First-principles data

Task: estimate the DFT-LDA result for TiFe2Co2Ni7 (space group P-4m2, no. 115).
Answer: DOS within ~0.4 eV of E_F 0.935 states/eV per atom, degree of spin polarisation around E_F -32.08 % and maximum site-projected spin moment 2.670 μ_B

When Hg2OI (C2/c) is measured, the volume is 25.21 Å³/atom (diffraction).
Q: What does PBE+D3(BJ) give for aurivilliusite (Hg2OI)?
A: The volume per atom is 26 Å^3/atom.

Task: estimate the PBE+D3 result for theta-aluminium oxide (-1% biaxial strain in the (001) plane).
Answer: effective mass of electrons 0.39 m0

Q: What does revPBE give for NbP (space group I41md)?
A: The volume per atom is 16 Å^3/atom.

Q: What does DFT (PBEsol) give for rutile stannic oxide (+1% uniaxial strain along [001])?
A: The minimum optical phonon frequency ω_min at the Γ point (imaginary modes negative) is 105.6 cm-1.

Q: What does DFT (PBE) give for hexagonal close-packed rhenium (+0.8% uniaxial strain along [1-100])?
A: The average strain perpendicular to the loading direction is -0.231 %.

Task: estimate the DFT (PBE) result for Ge5SiN8 (space group F-43m) (+1% uniaxial strain along [001]) (remark: doubtful).
Answer: directional harmonic mean hole mass ⟨1/m_h*⟩⁻¹ 0.704 m0

Task: estimate the DFT (PBEsol) result for Cd3Mn2Te5 (space group R-3m, no. 166) (spins ferromagnetic).
Answer: lattice parameter along the a axis 4.144 Å, c-axis lattice parameter 51.08 Å, ρ 7.117 g cm⁻³ and average nearest-neighbour interatomic distance 2.883 Å

Q: What does r2SCAN meta-GGA give for HfIr3Rh3As4 (space group Amm2)?
A: The calculated E_g is 0.0 eV.

Task: estimate the DFT (PBE) result for ordered Hf0.5Zr0.5SiN2O (space group P1, no. 1).
Answer: effective mass of electrons 1.23 m0

Q: What does DFT (PBE) give for Co2WTeO8 (space group P2, no. 3)?
A: The formation energy is -1.3 eV/atom.

Task: estimate the DFT (PBE) result for ordered Hf0.2Ti0.8N (space group R-3m, no. 166) (-1.5% uniaxial strain along [11-20]).
Answer: lattice parameter along the a axis 3.052 Å, c-axis lattice parameter 37.40 Å, ρ 7.333 g cm⁻³, average nearest-neighbour interatomic distance 2.137 Å, distance from nitrogen to the closest atom in its first coordination shell 2.123 Å and longest N–neighbour distance in the first coordination sphere 2.223 Å